Computed values

compound, space group, method, mean atomic volume [Å³/atom], experiment
SrMg2As2, P-3m1, HSE06 hybrid DFT, 25, -
Pb3O2(CO3), Pna21, r²SCAN+rVV10, 16, Pb3O2(CO3) (Pnma): volume = 16.12 Å³/atom (diffraction)
Zr5AgSn3, P63/mcm, r2SCAN meta-GGA, 22, -
Ag3TeI, Pmm2, r²SCAN+rVV10, 29, -
VO2(ClO2), Cc, r²SCAN+rVV10, 13, -
strontium fluoride chloride, P-62m, r2SCAN meta-GGA, 19, SrClF (P4/nmm): volume = 19.74 Å³/atom (diffraction)
LiCuO, I4/mmm, r2SCAN meta-GGA, 11, volume = 11.50 Å³/atom (diffraction)
RbRa4BaAg2, P4/mmm, r²SCAN+rVV10, 53, -
KLi2Ru2P2, I4/mmm, r²SCAN+rVV10, 21, -
La2ZnSi3O10, P-1, r2SCAN meta-GGA, 12, -
Ca3GeSe4, Pmn21, r²SCAN+rVV10, 25, -
YSi3, I4/mmm, r2SCAN meta-GGA, 18, -
BaLa2Se4, I-42d, r²SCAN+rVV10, 28, -
PS, C2/m, HSE06+D3, 21, PS (C2/c): volume = 23.57 Å³/atom (diffraction)
Cs3InSe3, P63/m, r2SCAN meta-GGA, 49, -
Rb2Cu2ZrSe4, C222, r²SCAN+rVV10, 26, -